Simulation summary

AlSiSe (R-3m); r2SCAN+D4 with the gap of HSE06 (remark: the shortest wavelength that was tried); shortest wavelength with anomalous dispersion in a waveguide: 768 nm
La3AlTe6 (Cmc21), temperature: 300; r2SCAN; r2SCAN-BTE phonon thermal conductivity at 300 K, maximised over all directions: 1.49 W/(m K); isotope-pure κph at T = 300 K, averaged over directions (BTE, r2SCAN): 1.40 W/(m K); τ_4ph⁻¹/τ_tot⁻¹ for heat-carrying modes (r2SCAN-BTE, T = 300 K): 5.5 %; phonon mean free path at which the normalized cumulative κL reaches 0.5 (BTE with r2SCAN, T = 300 K): 46.3 nm; lattice thermal conductivity along the a axis at 300 K from the Boltzmann transport equation with r2SCAN: 1.49 W/(m K); component of the lattice thermal conductivity tensor along b at 300 K (DFT-r2SCAN, BTE): 1.22 W/(m K)
(001)-oriented ordered Cs0.5K0.5InSb4 surface (P2); r2SCAN+rVV10 (remark: may be polar); surface energy per unit area: 0.43 J/m2
Ta3Be2GaC (Fd-3m); PBEsol; modulus of rigidity (G): 148 GPa; Young's modulus E: 358 GPa
Hf-Ta-Mo-Os compound Hf4Ta3Mo4Os (C2/m); r2SCAN; net magnetization: 0.00 μB/atom
CsGaTe2 (C2/c); r2SCAN+rVV10; mean refractive index change per unit pressure: 113.41 10⁻³ per GPa; stress-optical constant C_max: 80.32 per TPa; highest AO figure of merit for longitudinal acoustic waves: 552.80 10⁻¹⁵ s³/kg; Brillouin figure (n⁷p²/ρv)_max: 3008.4 10⁻⁹ m² s/kg
chalcopyrite Ga0.5Al0.5As, start: r²SCAN; G0W0@r2SCAN; smallest direct quasiparticle gap from G0W0 on top of r2SCAN: 2.32 eV; minimum direct gap minus fundamental gap from G0W0 on top of r2SCAN: 0.04 eV
lead lanthanum tin sulfide Pb3La2Sn3S12 (Pmc2_1); r2SCAN+rVV10; mean atomic volume: 23.8 Å3/atom
gallium aluminum oxide GaAlO3 (Pna2_1); r2SCAN, without spin-orbit coupling, over all directions; CBM effective mass: 0.36 m₀
(010)-oriented Al6Ba3Si2O16 surface (C2); PBEsol (remark: may be polar); surface energy per unit area: 1.27 J/m2
Nb-W compound NbW3 (Immm); r2SCAN; mass density: 16.38 g/cm^3; formation energy ΔEcp relative to the most competing phases: 11 meV atom⁻¹; E_coh: 7.64 eV atom⁻¹; N(EF): 0.38 per eV per atom
calcium tin sulfide CaSn2S4 (Cmmm), (221)-oriented surface; r2SCAN+rVV10 (remark: perhaps lowered by a distortion); surface energy per unit area: 0.26 J/m2
lead tin sulfide PbSnS2 (P2_1/m), temperature: 600, bands: hse06, carriers: electrons, doping: 19; strained cells' levels (r2SCAN, without spin-orbit coupling); electron deformation potential: 2.5 eV
CuAu2NbTe4 (P-42m); r2SCAN; mass density: 7.51 g/cm^3; formation energy ΔEcp relative to the most competing phases: -7 meV atom⁻¹; E_coh: 3.61 eV atom⁻¹
Re2Mo10ThPbSe6S10 (P-1); r2SCAN; formation energy from the elements: -0.86 eV atom⁻¹
V-Fe-Co-Ga compound VFeCo4Ga2 (I4_1/amd); r2SCAN; formation energy from the elements: -0.28 eV atom⁻¹
wurtzite BeO (P6_3mc); PBEsol; mean atomic volume: 6.9 Å3/atom; vs experiment: volume = 6.90 Å³/atom (diffraction)
Na-Au-Ga compound NaAu4Ga2 (P2_1/c); r2SCAN+rVV10; largest principal plasma frequency: 4.15 eV; range of the plasma energy ħω_p over all directions (highest minus lowest): 0.85 eV
CaTiTa2V2Co2Ru3Sb6 (P3m1); PBEsol; mass density: 8.69 g/cm^3; formation energy ΔEcp relative to the most competing phases: 48 meV atom⁻¹
NiPd3O6 (Pmc21); r2SCAN+U, with independent particles; optical constant k of the film at 365 nm: 1.90; Re(ñ) of the film at 365 nm: 2.46
(20-1)-oriented Ca4LuO10B3 surface (Cm); r2SCAN; surface energy per unit area: 0.79 J/m2
SrIr2O4 (Pnma), (100) surface; r2SCAN; surface energy per unit area: 1.25 J/m2
Cu3BO3 (R-3c); DD-r2SCANH with spin-orbit coupling; theoretical energy band gap: 2.27 eV
zinc tin oxide ZnSnO2 (C2/m); phonons at Γ and the response to a field (r2SCAN); total (electronic + ionic) dielectric constant passed to AMSET: 14.3; effective POP energy: 47 meV